First-principles data

DFT-r2SCAN predicts that the (112̄0) surface plane of Ru₂CoNi (R3̄m, rhombohedral) (5.2-Å-thick slab) has a magnetic moment of 0.98 μ_B/atom.
optB88-vdW gives TiNb7 (I4/mmm) a density of states within about 0.4 eV of the Fermi energy of 1.509 states/eV per atom.
DFT-r2SCAN predicts that Co_Mn in MnGaGe (P4/nmm, tetragonal) (1 out of 8) has an a-axis lattice constant of 4.039 Å, a c lattice constant of 5.831 Å, an average bond length at the dopant site (12 nearest neighbors) of 2.671 Å and a per-atom volume change ΔV/V0 of -0.948 %.
r2SCAN+SOC predicts that the (100) surface plane of CaNi₄Ge₆ (I4̄2m, tetragonal) (9.4-Å-thick slab) has a density of states within about 0.2 eV of the Fermi energy of 0.514 states/eV per atom.
DFT-HSE06 predicts that Zn_Hg in mercuric cyanamide (P2₁/c, monoclinic) (12.5% Zn doping) has a calculated widest band gap in the vicinity of the Fermi level of 3.017 eV and a calculated energy gap between occupied and unoccupied states of 3.017 eV.
DFT-HSE06 gives the (100) surface plane of Cs₂AgAuCl₂Br₄ (I4/mmm, tetragonal) (7.5-Å-thick slab) a calculated lowest direct bandgap of 2.444 eV.
r2SCAN+rVV10 gives H_F (site 1 of 2) in Cd₄OF₆ (P4₂/nmc, tetragonal) (1 out of 24) a substitution energy of 4.25 eV.
MS0 gives the (110) surface of Y8FeGa2 (C2/m) (9.5 Å film) a calculated Eg of 0.00 eV.
SevenNet-0 (machine-learned potential) predicts that FeCoNi₆ (Cmcm, orthorhombic) has an average volume per atom of 11.0 Å^3/atom.
HSE12s predicts that the (10-10) surface of CaHfN2 (R-3m) (9.4 Å film) (remark: doubtful: it includes the strain energy of another functional's geometry) has a γ_surf of 3.50 J m⁻².
DFT-HSE06 predicts that Zn_Ge in calcium metagermanate perovskite (Pnma, orthorhombic) (1 out of 8) has a substitution energy of 5.54 eV.
DFT-HSE06 gives the (100) surface plane of LaNiAgSi₂ (P4/nmm, tetragonal) (8.3-Å-thick slab) (remark: doubtful: it includes the strain energy of another functional's geometry) a γ_surf of 1.48 J m⁻².
DFT-HSE06 gives ordered Sn₂.₅Si₀.₅N₄ (Pm, monoclinic) a calculated Eg of 1.89 eV.
DFT-HSE06 gives V_Pd⁰ (site 3 of 3) in La₂Pd₄CuGa₃ (P4̄m2, tetragonal) (30-atom supercell, elemental reference states) (remark: doubtful: it includes the strain energy of another functional's geometry) an energy of formation of 1.65 eV.
DFT-r2SCAN gives a (101̄0)-oriented slab of Sr₂Ag₆Sn (approximately 10 Å thick, indexed in the unit cell of the ordered structure) a density of states within about 0.2 eV of the Fermi energy of 0.415 states/eV per atom.
DFT-r2SCAN gives La_In⁰ in CaLa₂In (P4/mmm, tetragonal) (supercell of 32 atoms) an average displacement of first-nearest-neighbor atoms away from the defect site of 0.058 Å and a maximum host-atom displacement of 0.100 Å.
MACE-MPA-0 (machine-learned potential) gives the (100) surface plane of CaRhIrSn₂ (P4/nmm, tetragonal) (8.8-Å-thick slab) a γ_surf of 0.84 J m⁻².
DFT-HSE06 gives Rb₂I₂Cl₁₁F (Cm, monoclinic) (far configuration) (remark: doubtful: the cells may differ in a second way, such as a distortion that only some of them made, so their differences needn't come from the stated change) a calculated widest band gap in the vicinity of the Fermi level of 2.883 eV and a calculated energy gap between occupied and unoccupied states of 2.883 eV.
DFT-PBEsol gives the (010) surface plane of KTl₂Br₃ (Immm, orthorhombic) (16.4-Å-thick slab) a CBM depth below vacuum of 2.47 eV.
r2SCAN+SOC predicts that a neutral Cu-on-Zn antisite in Hf3Cu2Zn3 (P-62m) (24-atom cell, from the pure elements) (remark: doubtful: it includes the strain energy of another functional's geometry) has an energy of formation of 0.27 eV.
DFT-PBEsol predicts that the (001) surface of CoNi2 (I41/amd) (15.5 Å film) has a γ_surf of 2.92 J m⁻².
DFT-HSE06 predicts that the (101) surface of Ti2Ni (I4/mcm) (13.2 Å film) has a calculated Eg of 0.00 eV.
r2SCAN+rVV10 gives a neutral Si-on-Sn antisite (next to 2 Si and 2 Sn) in SnSi2 (P2/m) (24-atom cell) a calculated widest band gap in the vicinity of the Fermi level of 0.226 eV and a calculated energy gap between occupied and unoccupied states of 0.226 eV.
SCAN+rVV10 gives Nbᵢ⁰ in Ba₂BiNbO₆ (R3, rhombohedral) (30-atom supercell, elemental reference states) (remark: doubtful: it includes the strain energy of another functional's geometry) an energy of formation of -0.06 eV.
DFT-r2SCAN gives the (110) surface of KLiZnO2 (C2/m) (9.4 Å film) a γ_surf of 1.04 J m⁻².
MACE-MPA-0 (machine-learned potential) gives Sn₃Bi₆Sb₂As (C2/m, monoclinic) a VRH shear modulus G of 17.53 GPa, an isotropic Young's modulus in the Voigt–Reuss–Hill (VRH) scheme of 46.53 GPa, a max. Γ phonon freq. (computed cell) of 108.5 cm-1, a Poisson's ratio (Hill) of 0.327, an isotropic aggregate VP of 2.828 km/s and a polycrystalline shear wave velocity of 1.434 km/s.
DFT-r2SCAN predicts that the (110) surface plane of ordered Zr₀.₅Ti₀.₅O₂ (I4₁md, tetragonal) (7.1-Å-thick slab) has a calculated Eg of 3.02 eV. In experiments on bulk Zr0.5Ti0.5O2 (alloy, Pbcn), the band gap is 3.65 eV (diffuse reflectance at room temperature).
BLYP gives Si substituting for As (next to 1 B) in In3B2P2As3 (Cm) (1 in 9) a density of states within about 0.4 eV of the Fermi energy of 0.089 states/eV per atom.
DFT-HSE06 predicts that Kᵢ⁰ in K₄CdBr₆ (R3̄c, rhombohedral) (supercell of 44 atoms) has a calculated widest band gap in the vicinity of the Fermi level of 3.245 eV, a calculated energy gap between occupied and unoccupied states of 0.891 eV, a total magnetic moment per cell of 1 μ_B and a highest spin magnetic moment among all atomic sites of 0.329 μ_B.
MS1 predicts that H_N in WC-type tantalum mononitride (25% H doping) has a density of states within about 0.4 eV of the Fermi energy of 0.324 states/eV per atom.
DFT-HSE06 predicts that La3Zn8GaIn3 (P1) (close pair) has a density of states within about 0.4 eV of the Fermi energy of 0.336 states/eV per atom.
MACE-MPA-0 (machine-learned potential) gives the (110) surface of Mg8Pt2Ni (C2/m) (12.8 Å film) a γ_surf of 0.90 J m⁻².